Calculated properties

[SevenNet-l3i5 (machine-learned potential)] Ca5 O4 Se1 (space group C2/m) (remark: without LO-TO splitting): ω_max(Γ) = 436 cm⁻¹
[DFT (LDA)] Cs1 S1 Sc1 Se1 (space group R3m) (remark: without LO-TO splitting): ω_max(Γ) = 307 cm⁻¹
[PET-OMAD-S (machine-learned potential)] C1 Ge6 Si5 (space group P3m1) (remark: without LO-TO splitting): ω_max(Γ) = 616 cm⁻¹
[DFT (PBEsol)] Ba5 Bi2 O1 Te1 (space group P4/mmm) (remark: doubtful: two programs disagree under PBEsol; without LO-TO splitting): ω_max(Γ) = 213 cm⁻¹
[DFT (PBEsol)] Cl1 H1 Tl2 (space group P4/mmm) (remark: without LO-TO splitting): ω_max(Γ) = 129 cm⁻¹
[PET-MAD-S 1.6 (machine-learned potential)] BeCu2SnTe4 (space group I-4) (remark: without LO-TO splitting): ω_max(Γ) = 413 cm⁻¹
[DFT (PBEsol)] Cd1 Cl6 Na2 Sn1 (space group R3) (remark: without LO-TO splitting): ω_max(Γ) = 245 cm⁻¹
[DFT (r2SCAN)] Hg1 K1 Rb1 Te1 (space group F4̄3m) (remark: without LO-TO splitting): ω_max(Γ) = 98 cm⁻¹
[SevenNet-l3i5 (machine-learned potential)] Al3 Cu2 Pt1 (space group P4/mmm) (remark: without LO-TO splitting): ω_max(Γ) = 306 cm⁻¹
[hybrid DFT (HSE06)] C2 P1 Se1 Zr4 (space group P6̄m2) (remark: without LO-TO splitting): ω_max(Γ) = 535 cm⁻¹
[SevenNet-0 (machine-learned potential)] Mn1 Ni5 Pt4 (space group P4/m) (remark: without LO-TO splitting): ω_max(Γ) = 243 cm⁻¹
[DFT (r2SCAN)] Mn5FeCo4 (space group P4/mmm) (remark: doubtful; without LO-TO splitting): ω_max(Γ) = 316 cm⁻¹
[SevenNet-0 (machine-learned potential)] Ag1 Au1 Cu8 (space group P2/m) (remark: without LO-TO splitting): ω_max(Γ) = 242 cm⁻¹
[DFT (PBEsol)] Ge1 Na1 P1 (space group R3m) (remark: without LO-TO splitting): ω_max(Γ) = 364 cm⁻¹
[MACE-MPA-0 (machine-learned potential)] Sn2Cr3Te8 (space group C2/m) (remark: without LO-TO splitting): ω_max(Γ) = 201 cm⁻¹
[PET-OMAD-S (machine-learned potential)] La2Li3AlSn4 (space group P-4m2) (remark: without LO-TO splitting): ω_max(Γ) = 475 cm⁻¹
[SevenNet-0 (machine-learned potential)] MoSn2 (space group Fddd) (remark: without LO-TO splitting): ω_max(Γ) = 195 cm⁻¹
[hybrid DFT (HSE06)] rhombohedral zinc germanate, ε_[0001] = -3%, uniaxial (remark: without LO-TO splitting): ω_max(Γ) = 821 cm⁻¹ [experiment: unstrained Zn2GeO4 (R-3): highest zone-centre phonon = 802 cm⁻¹ (micro-Raman)]
[DFT (LDA)] Ba1 F1 Se2 Y1 (space group P4/mmm) (remark: without LO-TO splitting): ω_max(Γ) = 471 cm⁻¹
[SevenNet-0 (machine-learned potential)] O1 Te4 Zn5 (space group I4̄) (remark: without LO-TO splitting): ω_max(Γ) = 282 cm⁻¹
[PET-MAD-S 1.6 (machine-learned potential)] Mg2 N1 Y6 (space group Fm3̄m) (remark: without LO-TO splitting): ω_max(Γ) = 392 cm⁻¹
[DFT (PBEsol)] CdHg3Se2Te2 (space group Cmm2) (remark: without LO-TO splitting): ω_max(Γ) = 172 cm⁻¹
[EAM (force field)] Ag6 Co1 (space group R3̄m) (remark: without LO-TO splitting): ω_max(Γ) = 163 cm⁻¹
[DFT (PBEsol)] Ca1 Mg1 Rb2 Sb2 (space group P4̄m2) (remark: without LO-TO splitting): ω_max(Γ) = 219 cm⁻¹
[PET-OMAD-S (machine-learned potential)] C1 N1 V1 Zr1 (space group R3m) (remark: without LO-TO splitting): ω_max(Γ) = 637 cm⁻¹
[PET-MAD-S 1.6 (machine-learned potential)] Ir1 Sb1 Te1 (space group P2₁/c) (remark: without LO-TO splitting): ω_max(Γ) = 212 cm⁻¹
[DFT (PBEsol)] Ag2 Al1 In1 O4 (space group P2/m) (remark: without LO-TO splitting): ω_max(Γ) = 643 cm⁻¹
[hybrid DFT (HSE06)] NiPd3 (space group Cmmm) (remark: without LO-TO splitting): ω_max(Γ) = 247 cm⁻¹
[PET-OMat-S+D3(BJ) (machine-learned potential)] Pt1 Se8 Sn2 Ti1 (space group P2/m) (remark: doubtful: it relaxed to a cell whose proportions differ from the given one's by over 8%; without LO-TO splitting): ω_max(Γ) = 242 cm⁻¹
[DFT (PBEsol)] Be1 Cd1 Ge1 O4 (space group I4̄) (remark: without LO-TO splitting): ω_max(Γ) = 788 cm⁻¹
[PET-MAD-S 1.6 (machine-learned potential)] Cs3RhF6 (space group R-3) (remark: without LO-TO splitting): ω_max(Γ) = 515 cm⁻¹
[PET-OMAD-S (machine-learned potential)] As1 Bi2 Ga3 (space group P4/mmm) (remark: without LO-TO splitting): ω_max(Γ) = 129 cm⁻¹